First-principles data

With optB86b-vdW, we obtain for CsErZnTe3 (Cmcm, No. 63) (remark: 4f levels left out) a calculated least direct gap of 1.31 eV. Measurements on it find a band gap of 2.12 eV (approximate value).

With r²SCAN, we obtain for scheelite-type LiLuF4 a volume of 11 Å³/atom.

With B3LYP, we obtain for chalcopyrite CdSiP2 a lattice constant a of 5.759 Å and a lattice constant c of 10.640 Å. As measured, it has a = 5.678 Å.

Calculations on SrZrO3 (Pnma, No. 62) (on the r2SCAN structure) with HISS yield a calculated band gap of 6.2 eV.

Calculations on LuCo3 (R-3m, No. 166) with r2SCAN+D3 yield a lattice constant a of 4.938 Å and a lattice constant c of 23.503 Å. Measurements on LuCo3 (R-3m) find a = 4.955, c = 24.101 Å (PuNi3 type, X-ray diffraction).

Calculations on V5Si3 (I4/mcm) with r2SCAN+rVV10 yield a magnetic moment of 0.0 μB/atom.

Calculations on Y3Fe5O12 (Ia-3d, No. 230) with B3LYP yield a Debye temperature of 562 K. In the lab, it shows a Debye temperature of 567 K (garnet, 293 K, from elastic constants, from room-temperature elastic constants).

With r2SCANh, we obtain for beta-K2SO4 a highest phonon at Γ with LO-TO splitting of 1212 cm⁻¹.

Calculations on RbSn2Br5 (I4/mcm, No. 140) with B3LYP yield a lattice constant a of 8.908 Å and a lattice constant c of 15.582 Å. Experiment gives it a = 8.433, c = 14.735 Å (tetragonal, (NH4)Pb2Br5 type, 295 K, neutron powder diffraction).

Calculations on Tl6SI4 (P4/mnc, No. 128) with r2SCAN-L yield a calculated least direct gap of 1.98 eV. In experiments on Tl6SI4 (P4/mnc), the band gap is 2.04 eV (direct).

With GGA-PBE, we obtain for AuCu3-type YbIn3 a longitudinal speed of sound of 3.03 km/s, a transverse speed of sound of 1.76 km/s and a Debye temperature of 197 K.

With revPBE+D3, we obtain for HfAu3 (Pmmn, No. 59) a volume of 17 Å³/atom.